crystal	space group	case	functional	remark	result	experiment
Pb4S2SeTe	R3m	Br substituting for Se, 1 in 4	r2SCAN	-	calculated widest gap near the Fermi level 0.662 eV; calculated gap between filled and empty levels 0.000 eV	-
pyrargyrite silver thioantimonite	-	point defect As_Sb, 1 in 6	PBEsol	-	calculated widest gap near the Fermi level 0.850 eV; calculated gap between filled and empty levels 0.850 eV	undoped Ag3SbS3 (pyrargyrite, R3c): band gap 1.84 eV (powder, diffuse reflectance spectroscopy)
Hf3ZrO8	Amm2	Nb substituting for Hf (site 1 of 2), 1 in 6	r²SCANh	-	calculated widest gap near the Fermi level 3.264 eV; calculated gap between filled and empty levels 1.352 eV; net spin moment of the cell 1 μB; largest spin moment on one atom 0.778 μB	-
alpha-CaAlF5	C2/c	Ge substituting for Al, 1 in 4	r²SCAN0	-	calculated widest gap near the Fermi level 4.432 eV; calculated gap between filled and empty levels 2.711 eV; net spin moment of the cell 1 μB; largest spin moment on one atom 0.438 μB	-
Bi₃SbSe₆	-	point defect Bi_Se⁰ (site 6 of 6) in a sheet, 20-atom cell	PBE+D3(BJ)	-	calculated widest gap near the Fermi level 0.485 eV; calculated gap between filled and empty levels 0.000 eV	-
aluminum gallium oxide (AlGaO₃)	R3c	point defect v_Al⁰, 40-atom cell	LDA	-	calculated widest gap near the Fermi level 4.009 eV; calculated gap between filled and empty levels 0.000 eV	AlGaO3 (alloy, R-3c): band gap 6.45 eV (film, XPS energy-loss onset)
BaSrTi2O6	Amm2	Ni substituting for Ti, 1 in 8	HSE06	doubtful	calculated widest gap near the Fermi level 1.667 eV	Ba0.5Sr0.5TiO3 (alloy, Pm-3m): optical gap 3.96 eV (film)
Li2CdGeSe4	I-42m	-	PBE	-	calculated widest gap near the Fermi level 1.322 eV; calculated gap between filled and empty levels 1.322 eV	Li2CdGeSe4 (orthorhombic): band gap 2.5 eV
paraelectric antimony sulfide iodide	-	-	r²SCAN+rVV10	-	calculated widest gap near the Fermi level 1.872 eV; calculated gap between filled and empty levels 1.872 eV	band gap 1.88 eV
hexagonal gadolinia	P-3m1	point defect N_O (4-fold site), 5.56% N	LDA	-	calculated widest gap near the Fermi level 2.356 eV; calculated gap between filled and empty levels 0.000 eV	undoped Gd2O3 (bixbyite, Ia-3): band gap 5.3 eV
SnGe₃Si₂N₈	Pm	-	HSE06@PBE	-	calculated widest gap near the Fermi level 3.593 eV; calculated gap between filled and empty levels 3.593 eV	-
2H-molybdenum diselenide	-	-	LDA	-	calculated widest gap near the Fermi level 0.677 eV; calculated gap between filled and empty levels 0.677 eV	band gap 1.1 eV (indirect)